Calculated properties

LDA run on rhombohedral chromium(III) selenide (R-3, no. 148) finished: spin polarisation near the Fermi level = 9.21 %, maximum local spin moment = 2.964 Bohr magnetons [measured: ordered moment = 2.6 μB (for Cr, 6.5 K, quoted from the magnetic structure study of Adachi et al.)]
LDA run on cubic manganese disulfide (Fd-3m, no. 227), Cr(Mn), 25% Cr (remark: doubtful: the average over energy may be far from the value at the Fermi level itself, and can even change the other way) finished: spin polarisation near the Fermi level = 14.72 %